Calculated properties

* AgAuBr2 [R-3m]: DFT-PBEsol volume 22.7 Å³/atom
* hexagonal ordered W0.5Mo0.5S2 [P-6m2], +3.6% [0001] uniaxial strain: PET-OMat-S+D3(BJ) (machine-learned potential) volume 18.1 Å³/atom
* tetragonal FeMn2CSn [P4/mmm], P = 4 GPa: DFT (r2SCAN) (remark: doubtful) volume 12.9 Å³/atom
* orthorhombic InAlAsSb [Pmm2]: DFT-PBEsol volume 28.5 Å³/atom
* tetragonal hafnium(IV) silicate [I-4m2]: DFT (LDA) volume 11.0 Å³/atom [expt.: HfSiO4 (I41/amd): volume = 10.73 Å³/atom (diffraction)]
* monoclinic ordered Hg0.125Zn0.875Te [Pm], -1.5% (010) biaxial strain: Stillinger-Weber (force field) volume 28.5 Å³/atom
* monoclinic ordered Ga0.75Al0.25N [Cm]: MACE-MPA-0 (machine-learned potential) volume 11.4 Å³/atom
* cubic FePtNi6 [Fm-3m]: DFT-PBEsol volume 11.2 Å³/atom